With GGA-PBEsol, we obtain for PbZn3S4 (P-43m) (remark: without LO-TO splitting) a maximum zone-center phonon frequency (no LO-TO splitting) of 298 cm-1.
Calculations on Ca2CdO3 (Immm) with GGA-PBEsol (remark: without LO-TO splitting) yield a maximum zone-center phonon frequency (no LO-TO splitting) of 410 cm-1.
With PET-OMat-S (machine-learned potential), we obtain for SrHSCl (P63mc) (remark: without LO-TO splitting) a maximum zone-center phonon frequency (no LO-TO splitting) of 2647 cm-1.
Calculations on BeAgVO4 (I-4) with PET-OMat-S (machine-learned potential) (remark: without LO-TO splitting) yield a maximum zone-center phonon frequency (no LO-TO splitting) of 853 cm-1.
With GGA-PBEsol, we obtain for A15 V3Ir (uniaxially strained by +1.5% along [001]) (remark: without LO-TO splitting) a maximum zone-center phonon frequency (no LO-TO splitting) of 334 cm-1.
Calculations on hexagonal tungsten disilicide (uniaxially strained by -0.5% along [1-100]) with GGA-PBEsol (remark: without LO-TO splitting) yield a maximum zone-center phonon frequency (no LO-TO splitting) of 421 cm-1. Measurements on WSi2 (I4/mmm) find a highest zone-centre phonon of 450 cm⁻¹ (film, Raman scattering).
With GGA-PBEsol, we obtain for Ga2Al3Sb5 (C2) (remark: without LO-TO splitting) a maximum zone-center phonon frequency (no LO-TO splitting) of 311 cm-1.
Calculations on YAlF6 (Fm-3m) with PET-OMat-S (machine-learned potential) (remark: without LO-TO splitting) yield a maximum zone-center phonon frequency (no LO-TO splitting) of 638 cm-1.
With Stillinger-Weber (force field), we obtain for Cd3ZnSe4 (R3m) (remark: without LO-TO splitting) a maximum zone-center phonon frequency (no LO-TO splitting) of 311 cm-1.
With r²SCAN, we obtain for MgHg2S3 (Cc) (remark: without LO-TO splitting) a maximum zone-center phonon frequency (no LO-TO splitting) of 348 cm-1.
Calculations on ordered Sn0.5Ge0.5Se2 (C2/m) (ε_biax = +1.5% in the (100) plane) with r²SCAN+D3(BJ) (remark: without LO-TO splitting) yield a maximum zone-center phonon frequency (no LO-TO splitting) of 265 cm-1.
Calculations on Pt2Au3 (R-3m) (ε_biax = +2% in the (0001) plane) with r²SCAN (remark: without LO-TO splitting) yield a maximum zone-center phonon frequency (no LO-TO splitting) of 165 cm-1.
With PBE0-1/3, we obtain for SnB2ZrS3O3 (P1) (remark: without LO-TO splitting) a maximum zone-center phonon frequency (no LO-TO splitting) of 1344 cm-1.
With GGA-PBEsol, we obtain for SrPt5 (P6/mmm) (-1.2% biaxial strain in the (10-10) plane) (remark: without LO-TO splitting) a maximum zone-center phonon frequency (no LO-TO splitting) of 220 cm-1.
Calculations on Ti3Cr2 (R-3m) (on the lattice of Ti3Mo2) with GGA-PBEsol (remark: without LO-TO splitting) yield a maximum zone-center phonon frequency (no LO-TO splitting) of 253 cm-1.
With r²SCAN, we obtain for Zr2CSi (P63/mmc) (remark: without LO-TO splitting) a maximum zone-center phonon frequency (no LO-TO splitting) of 544 cm-1.
Calculations on BaSbO3 (C2/m) (on the lattice of BaBiO3) with MACE-MPA-0 (machine-learned potential) (remark: without LO-TO splitting) yield a maximum zone-center phonon frequency (no LO-TO splitting) of 553 cm-1. In the lab, unstrained BaSbO3 (breathing-distorted cubic perovskite, Fm-3m) shows a highest zone-centre phonon of 672 cm⁻¹ (powder, Raman scattering).
With MACE-MPA-0 (machine-learned potential), we obtain for KAg2SbSe4 (I-42m) (ε_biax = +1% in the (100) plane) (remark: without LO-TO splitting) a maximum zone-center phonon frequency (no LO-TO splitting) of 213 cm-1.
With GGA-PBEsol, we obtain for Pd3Sn (Pmmn) (in the unit cell of Cu3Sn) (remark: without LO-TO splitting) a maximum zone-center phonon frequency (no LO-TO splitting) of 304 cm-1.
Calculations on TeSe2 (C2) (uniaxially strained by -3% along [010]) with r²SCAN+D3(BJ) (remark: without LO-TO splitting) yield a maximum zone-center phonon frequency (no LO-TO splitting) of 201 cm-1.
Calculations on CdGa2O4 (cadmium gallate) (Fd-3m) (in the unit cell of CdIn2O4) with GGA-PBEsol (remark: without LO-TO splitting) yield a maximum zone-center phonon frequency (no LO-TO splitting) of 532 cm-1.
Calculations on SrCuNiZn2 (Cmcm) (in the unit cell of SrNiAuZn2) with GGA-PBEsol (remark: without LO-TO splitting) yield a maximum zone-center phonon frequency (no LO-TO splitting) of 187 cm-1.
With CHGNet 0.3.0+D3(BJ) (machine-learned potential), we obtain for ZnTe (zinc telluride) (P63mc) (P = 1 GPa) (remark: without LO-TO splitting) a maximum zone-center phonon frequency (no LO-TO splitting) of 178 cm-1. Measurements on ZnTe (F-43m) at ambient pressure find a highest zone-centre phonon of 176.8 cm⁻¹ (inelastic neutron scattering at room temperature).
Calculations on NaNiO2 (sodium nickel oxide) (P21/c) (shear strain of +1.5% between the [100] and [010] directions) with GGA-PBEsol (remark: without LO-TO splitting) yield a maximum zone-center phonon frequency (no LO-TO splitting) of 554 cm-1.
Calculations on Cd5SnS4Se2 (P-3m1) with PET-OMAD-S (machine-learned potential) (remark: without LO-TO splitting) yield a maximum zone-center phonon frequency (no LO-TO splitting) of 243 cm-1.
With HISS, we obtain for chalcopyrite silver indium telluride (P = 1.5 GPa) (remark: without LO-TO splitting) a maximum zone-center phonon frequency (no LO-TO splitting) of 181 cm-1. Measurements on AgInTe2 (I-42d) at ambient pressure find a highest zone-centre phonon of 168 cm⁻¹ (far-infrared reflectivity).
Calculations on Se (selenium) (C2/m) (P = 1 GPa) with HSE06+D3(BJ) (remark: doubtful: it relaxed to a cell whose proportions differ from the given one's by over 8%; without LO-TO splitting) yield a maximum zone-center phonon frequency (no LO-TO splitting) of 206 cm-1. As measured, Se (trigonal, P3121) at ambient pressure has a highest zone-centre phonon of 237 cm⁻¹ (A1 mode, Raman scattering).
With HSE06, we obtain for CuGa3As2Te2 (P-4m2) (remark: without LO-TO splitting) a maximum zone-center phonon frequency (no LO-TO splitting) of 262 cm-1.
With MACE-MPA-0 (machine-learned potential), we obtain for Rb2HOCl (P21/m) (remark: without LO-TO splitting) a maximum zone-center phonon frequency (no LO-TO splitting) of 3648 cm-1.
With PBEsol+D4, we obtain for RbKMgH4 (I4mm) (P = 20 GPa) (remark: without LO-TO splitting) a maximum zone-center phonon frequency (no LO-TO splitting) of 1859 cm-1.
With HSE06, we obtain for Al3BN2As2 (P3m1) (in the unit cell of Al3BN2P2) (remark: without LO-TO splitting) a maximum zone-center phonon frequency (no LO-TO splitting) of 950 cm-1.
With GGA-PBEsol, we obtain for BaSrAgBi (F-43m) (remark: without LO-TO splitting) a maximum zone-center phonon frequency (no LO-TO splitting) of 99 cm-1.